Computed values

Formula	Symmetry	Case	Theory	Calculated band gap E$_{g}$ [eV]	measured
MgCdZn$_{3}$Te$_{5}$	Imm2, no. 44	(100) surface, 6.6 Å film	DFT-PBEsol	1.42	-
MgZn3Hf4N8	C2	-	hybrid DFT (HSE06)	3.34	-
Mg$_{5}$Ag$_{4}$Zn	P4/mmm, no. 123	(110) surface, 9.4 Å film	hybrid DFT (HSE06)	0.00	-
HfZrCoSi$_{2}$	I$\bar{4}$m2, no. 119	(100) surface, 3.8 Å film	MS0	0.00	-
Rb$_{2}$CuAgZn$_{2}$S$_{4}$	C2/m, no. 12	-	r2SCANh	3.07	-
LiBaP	P$\bar{6}$m2, no. 187	(11$\bar{2}$0) surface, 8.7 Å film	DFT-PBEsol	0.55	-
TiAu$_{4}$	I4/m, no. 87	-	LDA (VWN)	0.00	-
Pt$_{2}$B	-	thin (10$\bar{1}$1)-oriented layer, about 10 Å thick, with Au for the outermost Pt	hybrid DFT (HSE06)	0.00	-
SrV$_{2}$O$_{6}$	C2/m, no. 12	(010) surface, 5.4 Å film	DFT-PBEsol	2.30	-
orthorhombic perovskite MgTiO$_{3}$	-	-	WC	2.48	MgTiO3 (geikielite, R-3): band gap = 3.7 eV
Ba$_{2}$SeS$_{3}$	P1, no. 1	-	HSE06@PBE	1.96	-
Sc$_{3}$Rh$_{4}$Zn	R$\bar{3}$m, no. 166	-	HISS	0.00	-
Ca$_{2}$HfPbO$_{6}$	P2$_{1}$/c, no. 14	-	DFT (r2SCAN)	2.94	-
Zr$_{3}$In$_{2}$Ga	P4/mmm, no. 123	-	HISS	0.00	-
SrLa$_{5}$Ag$_{6}$	-	thin (010)-oriented layer, about 8 Å thick ({110} on the underlying cubic axes), with Au for the outermost Ag	vdW-DF-cx	0.00	-
CsScS$_{2}$	R3m, no. 160	(11$\bar{2}$0) surface, 5.7 Å film	HISS	3.16	-
V$_{3}$TeSe	Cmcm, no. 63	-	LDA (VWN)	0.00	-
Mg$_{3}$SSe$_{2}$	Immm, no. 71	(001) surface, 11.4 Å film	hybrid DFT (HSE06)	2.18	-
KRhTe$_{2}$	P$\bar{3}$m1, no. 164	(10$\bar{1}$0) surface, 17.7 Å film	TM	0.28	-
MgZrNi$_{2}$	Amm2, no. 38	-	hybrid DFT (HSE06)	0.00	-
Ti$_{2}$Sn	Cmcm, no. 63	(001) surface, 4.4 Å film	hybrid DFT (HSE06)	0.00	-
Zr$_{2}$BiO$_{2}$	I4/mmm, no. 139	-	optB88-vdW	0.00	-
Ta2NbRu	Fm-3m	(110) surface, 13.5 Å film	DFT-PBEsol	0.00	-
MgCuZn2Se4	I-42m	-	r2SCAN+D3(BJ)	0.00	-
MgZn$_{3}$Se$_{3}$Te	R3m, no. 160	-	hybrid DFT (HSE06)	1.63	-
VSn$_{2}$	P6$_{4}$22, no. 181	-	v2-sregTM	0.00	-
Sr2InAs2	Cmc21	(100) surface, 8.6 Å film	DFT (r2SCAN)	0.55	-
YScPd$_{4}$Sn$_{2}$	R$\bar{3}$m, no. 166	(11$\bar{2}$0) surface, 11.6 Å film	DFT (r2SCAN)	0.00	-
SrMg$_{4}$Ga$_{2}$	Cmmm, no. 65	(100) surface, 6.8 Å film	hybrid DFT (HSE06)	0.00	-
D1a WNi$_{4}$	-	(101) surface, 9.0 Å film	HISS	0.00	-
Si5CGe4	Cm	(010) surface, 5.6 Å film	N12-SX	0.00	-
U$_{2}$Ni$_{2}$Sn	P4/mbm, no. 127	(100) surface, 6.7 Å film	DFT-PBEsol	0.00	bulk U2Ni2Sn (P4/mbm): band gap = 0 eV (a metal, no gap)